Calculated properties

At the DFT-HSE06 level, Al2Be2O5 (space group C2/m) shows an atomic volume of 8 Å³ per atom.
According to r²SCAN+rVV10, V3Ra2K2F12 (space group P3m1) has an atomic volume of 15 Å³ per atom.
According to DFT-HSE06, Bi3AgS5 (space group C2/m) has a theoretical Eg^dir of 1.17 eV. Experimentally, it has a band gap of 0.6 eV (polycrystal, 295 K, diffuse reflectance absorption edge).
According to r²SCAN+rVV10, AlAcCl6 (space group C2) has a magnetization M of 0.0 μB/atom.
According to r²SCAN+rVV10, Np2C (space group R-3m) has a maximum local magnetic moment of 1.25 μB, a net magnetization of 0.00 T, a magnitude of the spin polarisation P at the Fermi energy of 0.0 % and a FM stabilisation energy against the most favourable competing order of -228 meV per magnetic atom.
According to DFT-r2SCAN, HfRuPt2 (space group P4/mmm) has a theoretical energy band gap of 0.0 eV.
According to DFT-HSE06, marcasite-type OsTe2 has a theoretical Eg^dir of 1.58 eV.
According to r²SCAN+rVV10, Sn2SeS (space group Pmc2_1) has a formation energy per atom of -0.5 eV per atom.
According to r²SCAN+rVV10, epsilon-ZnO2H2 has a density of 3.21 g/cm3, a signed distance to the hull of all other phases (positive above) of 8 meV atom⁻¹ and a cohesion energy of 3.71 eV per atom. In the lab, it shows a density of 3.053 g/cm³ (orthorhombic, 298 K).
According to r²SCAN+U, Mn16O31 (space group Amm2) (remark: the magnetic order is undecided) has a maximum local magnetic moment of 3.12 μB, a net magnetization of 0.10 T and a FM stabilisation energy against the most favourable competing order of -11 meV per magnetic atom.
According to r²SCAN+U, MnO (space group Pm) has an atomic volume of 13 Å³ per atom. Experiment gives MnO (Fm-3m) a volume of 10.98 Å³/atom (diffraction).
According to r²SCAN+U, MnNi2O4 (space group C2/m) has a maximum local magnetic moment of 2.81 μB, a net magnetization of 0.00 T and a FM stabilisation energy against the most favourable competing order of -18.3 meV per magnetic atom.
According to DFT-r2SCAN, BaN2 (space group I4/mmm) has a formation energy per atom of -0.7 eV per atom. Experiment gives BaN2 (C2/c) a formation enthalpy of -41 kcal/mol (298 K).
According to r²SCANh, Mg5SeS4 (space group I-4) has a theoretical energy band gap of 4.5 eV.
According to DFT-r2SCAN, KAgY2Se4 (space group Imma) has a density of 5.03 g/cm3 and a cohesion energy of 4.44 eV per atom.
At the DFT-HSE06 level, K2MgC2O6 (space group R-3m) shows a theoretical Eg^dir of 6.18 eV.